Calculated properties

Formula & Space group & System & Method & Remark & Result & measured \\
\hline
Al$_{4}$Ir$_{3}$Pt & No. 229 & - & GGA-PBEsol & doubtful: the cell is unstable against strain in DFT & elastic stiffness constant C$_{11}$ 149.8 GPa; elastic stiffness constant C$_{12}$ 277.0 GPa; elastic stiffness constant C$_{44}$ 122.1 GPa & - \\
Zn$_{2}$NiCo$_{11}$Ru$_{2}$ & No. 139 & (001)-plane biaxial strain: -2% & PET-OMat-S (machine-learned potential) & - & energy relative to the unstrained structure 7.000 meV atom⁻¹; mean in-plane stress σ$_{∥}$ (positive = tensile) -4.891 GPa & - \\
ordered In$_{0.625}$Ga$_{0.375}$As & No. 12 & - & r2SCAN meta-GGA & doubtful & average DOS within approximately ±0.4 eV of the Fermi level 0.458 states/eV per atom & - \\
silver orthothiophosphate (Ag$_{3}$PS$_{4}$) & No. 121 & - & HSE06 hybrid DFT & - & a 5.691 angstrom; unit-cell parameter c 10.87 angstrom; ρ 4.557 g/cc; average distance from each atom to its closest neighbor 2.248 angstrom; minimum first-shell coordination distance d$_{min}$ of P 2.050 angstrom; longest P–X distance (X = first-shell neighbor) 2.050 angstrom & - \\
In$_{2}$Ni$_{5}$ & No. 66 & (001)-plane biaxial strain: +3% & GGA-PBEsol & - & average DOS within approximately ±0.4 eV of the Fermi level 1.101 states/eV per atom; energy relative to the unstrained structure 18.97 meV atom⁻¹; mean in-plane stress σ$_{∥}$ (positive = tensile) 7.299 GPa & - \\
AlMg$_{2}$Si$_{2}$ & No. 71 & uniaxial strain ε = -0.8% along [010] & r2SCAN+D3(BJ) & - & average DOS within approximately ±0.2 eV of the Fermi level 0.311 states/eV per atom; energy relative to the unstrained structure 0.731 meV atom⁻¹; uniaxial stress (tension positive) -1.746 GPa & - \\
Fe$_{3}$V & No. 223 & - & GGA-PBEsol & doubtful & B$_{0}$ 207 GPa & - \\
C$_{2}$H$_{8}$CdI$_{2}$N$_{4}$Se$_{2}$ & No. 14 & with the lattice vectors of C$_{2}$H$_{8}$CdI$_{2}$N$_{4}$S$_{2}$ & r2SCAN+D3(BJ) & - & electron effective mass m* 0.90 m_e & - \\
ZrBi$_{2}$SnO$_{6}$ & No. 146 & strained +1.5% in shear between [0001] and [1-100] & r2SCAN meta-GGA & - & energy relative to the unstrained structure 0.104 meV atom⁻¹; τ 0.146 GPa & - \\
HfAu$_{3}$NaTe$_{4}$ & No. 215 & (001)-plane biaxial strain: +3.6% & r2SCANh & - & calculated bandgap energy 1.10 eV & - \\
In$_{4}$SiS$_{4}$ & No. 9 & - & PBE0 & - & calculated bandgap energy 1.56 eV & - \\
Hg3Zn2Se5 & Cm & +3% uniaxial strain along [100] & Stillinger-Weber (force field) & - & energy relative to the unstrained structure 4.630 meV atom⁻¹; uniaxial stress (tension positive) 1.969 GPa & - \\
Ga2TeS & P4/mmm & - & GGA-PBEsol & - & average volume per atom 21.2 A^3/atom & - \\
SnMgB$_{4}$ & No. 191 & - & PET-MAD-S 1.6 (machine-learned potential) & - & formation energy from the elements 0.23 eV atom⁻¹ & - \\
InHf$_{2}$N & No. 166 & - & HSE06 hybrid DFT & - & calculated bandgap energy 0.00 eV & - \\
Sn$_{5}$MgSe$_{6}$ & No. 12 & strained +5.4% in shear between [100] and [010] & MACE-MPA-0 (machine-learned potential) & - & energy relative to the unstrained structure 4.596 meV atom⁻¹; τ 1.005 GPa & - \\
Te$_{2}$Se & No. 186 & - & r2SCAN+rVV10 & - & electron effective mass m* 0.12 m_e & - \\
Cs$_{2}$GeCl$_{3}$Br & No. 107 & with the lattice vectors of Cs$_{2}$SnCl$_{3}$Br & DFT-LDA & - & electron effective mass m* 0.28 m_e & - \\
FeAuAs4 & P2/m & - & optB88-vdW & - & average DOS within approximately ±0.2 eV of the Fermi level 0.441 states/eV per atom & - \\
Pd$_{4}$YCaSi$_{2}$P$_{2}$ & No. 99 & - & SCAN & - & reflectance at 589 nm 44.04 %; n(589 nm) 2.449; extinction coefficient κ (λ = 589 nm) 2.368; n(193 nm) 1.884; extinction coefficient κ (λ = 193 nm) 1.599 & - \\
PdCoGeSi$_{3}$ & No. 160 & - & MACE-MPA-0 (machine-learned potential) & without LO-TO splitting & highest phonon wavenumber at q = 0 (without LO–TO splitting) 344 cm^-1 & - \\
Ti$_{2}$NaO$_{4}$ & No. 44 & - & r2SCAN meta-GGA & - & average volume per atom 12.0 A^3/atom & Ti2NaO4 (Pnma): volume 10.51 Å³/atom (diffraction) \\
Mo$_{2}$Ti$_{2}$WC$_{5}$ & No. 160 & - & r2SCAN meta-GGA & - & average DOS within approximately ±0.2 eV of the Fermi level 0.464 states/eV per atom & - \\
Nb2MoSe2Te4 & P3m1 & - & vdW-DF-C09 & doubtful: it includes the strain energy of another functional's geometry & formation energy from the elements -0.45 eV atom⁻¹ & - \\